BaPdRhO6 in P312, #149 by r2SCAN + SOC -> MAE per unit volume 3.99 MJ/m³, magnetocrystalline energy 3.4 meV per magnetic atom
KScO2 in R-3m, #166, K-on-Sc antisite, optimal growth conditions for forming the defect by r2SCAN with HSE06 band edges (remark: further charges may be stable) -> defect formation enthalpy with the Fermi energy at midgap 0.51 eV
HfNiAu in I4mm, #107 by r²SCAN -> principal component of the electric field gradient at the hafnium site 2.33 ×10²¹ V/m², Hf-site field-gradient asymmetry parameter 0.00, magnitude of e²qQ/h at the Hf site 190 MHz, highest Hf NQR frequency 40.7 MHz
L10 iron palladium in P4/mmm, #123 by r2SCAN + SOC -> MAE per unit volume 0.91 MJ/m³, magnetocrystalline energy 0.16 meV per magnetic atom, anisotropy field 1.5 T, magnetic hardness parameter κ 0.72, theoretical (BH)_max 445 kJ/m³; vs experimental value: magnetic anisotropy constant = 1.8 MJ/m³
Ba2P7Cl in P21/m by HSE06 + SOC -> intrinsic thermopower along the most conductive direction at 900 K 460 μV/K, intrinsic thermopower along the second most conductive direction at 900 K -1048 μV/K, thermoelectric power of the undoped crystal along its least conducting principal axis at 900 K -980 μV/K
InMo4S8 in F-43m, #216 by r²SCAN -> CBM effective mass 19.00 mₑ
Cs2PtI2Cl4 in I4/mmm by r2SCAN+rVV10 shifted to the HSE06 gap -> direct absorption coefficient at 589 nm 25 per μm
Sr2CoZnN in P4/mmm by r²SCAN -> Néel temperature T_N 460 K, T_MF 859 K, spin-wave velocity along the fastest direction 340 km/s
AgNiSe2 in R-3m, #166 by r²SCAN -> T_MF 243 K, θ_CW 243 K, spin wave (SW) bandwidth W_SW 244 meV
Y3Co4B4C3 in I4/mmm, #139 by r2SCAN + SOC -> MAE per unit volume -0.90 MJ/m³, magnetocrystalline energy -0.23 meV per magnetic atom
BaAg2PdF6 in C2/m, #12, Ba-on-Ag antisite, optimal growth conditions for forming the defect by r2SCAN with HSE06 band edges (remark: further charges may be stable) -> defect formation energy at the valence band maximum (q = +1) 0.13 eV, defect formation energy at the valence band maximum (q = 0) 1.86 eV
Ca8ZnAl2 in C2/m, #12 by r²SCAN -> calculated energy band gap 0.00 eV
MgSnAsP in I212121 by r2SCAN+rVV10 -> square root of the per-axis mean-square displacement (MSD) of Mg at 0 K 0.061 Å, square root of the per-axis mean-square displacement (MSD) of Sn at 0 K 0.039 Å, square root of the per-axis mean-square displacement (MSD) of As at 0 K 0.044 Å, square root of the per-axis mean-square displacement (MSD) of P at 0 K 0.052 Å
Ti2FeIn in P4/mmm, #123 by r²SCAN (remark: With all its spins parallel, the crystal lies 20 meV per spin above this order in r2SCAN, which is far more than in the model. So its spins don't follow the model, and none of these values can be relied on) -> spin-wave velocity along the fastest direction 20 km/s
Co3Ga in Pmmn, #59 by r2SCAN + SOC -> MAE per unit volume 0.27 MJ/m³, magnetocrystalline energy 0.026 meV per magnetic atom, anisotropy field 0.56 T, magnetic hardness parameter κ 0.47, theoretical (BH)_max 302 kJ/m³
PbSb2Te4 in R-3m, #166, holes by r2SCAN + SOC (remark: The undoped crystal's own electrons and holes change the coefficient by 10 μV/K or more up to 10¹⁸ per cm³ at 300 K, up to 10¹⁹ at 600 K and up to 10²⁰ at 900 K, and the second set's often at heavier doping and lower temperature too. Those values hang on the gap, and on giving electrons and holes the same relaxation time. r2SCAN can close a real gap. HSE06 gives these bands a gap of 0.12 eV) -> (PF/τ)_max (900 K) 63 ×10¹⁰ W/(m K² s)
CuIn3Se5 in P1, #1 by GW (G0W0@r2SCAN) -> calculated E_g^dir 1.22 eV, calculated band gap with SOC 1.19 eV, calculated min. direct gap (incl. SOC) 1.19 eV; vs experimental value: CuIn3Se5 (phase not stated): band gap = 1.21 eV (ordered vacancy compound, depends on preparation)
Mn2SiB2 in Cmmm, #65 by r2SCAN + SOC -> m_orb(Mn) for M ∥ b 0.008 Bohr magnetons, Mn orbital moment for magnetization along the a axis 0.011 Bohr magnetons
Zr2Fe3Ir in R-3m, #166 by r²SCAN -> lowest plasmon frequency 17.24 eV, spectral width of the hyperbolic regime 0.00 eV
cesium tetrachloroaurate (CsAuCl4) in C2/c, #15, n-type carriers by HSE06 + SOC -> (PF/τ)_max (600 K) 18 ×10¹⁰ W/(m K² s), (PF/τ)_max (900 K) 18 ×10¹⁰ W/(m K² s)
HfP2Se6 in R3 by r2SCAN+rVV10 -> square root of the per-axis mean-square displacement (MSD) of Hf at 298 K 0.106 Å, square root of the per-axis mean-square displacement (MSD) of P at 298 K 0.102 Å, square root of the per-axis mean-square displacement (MSD) of Se at 298 K 0.120 Å
Sr3Co2O4Cl2 in I4/mmm, #139 by r2SCAN+U -> r.m.s. amplitude of thermal vibration of Sr along the c-axis at T = 298 K 0.087 Å, rms vibrational amplitude of strontium in a direction perpendicular to c at 298 K 0.081 Å, r.m.s. amplitude of thermal vibration of Co along the c-axis at T = 298 K 0.093 Å, rms vibrational amplitude of cobalt in a direction perpendicular to c at 298 K 0.066 Å, r.m.s. amplitude of thermal vibration of O along the c-axis at T = 298 K 0.107 Å, rms vibrational amplitude of oxygen in a direction perpendicular to c at 298 K 0.077 Å
LaV2Ge2 in I4/mmm, #139 by r2SCAN + SOC -> MAE per unit volume 0.15 MJ/m³, magnetocrystalline energy 0.045 meV per magnetic atom
IrPd in Pmmn, #59 by r²SCAN -> principal component of the electric field gradient at the iridium site 4.40 ×10²¹ V/m², Ir-site field-gradient asymmetry parameter 0.34, magnitude of e²qQ/h at the Ir site 86.8 MHz, highest Ir NQR frequency 44.3 MHz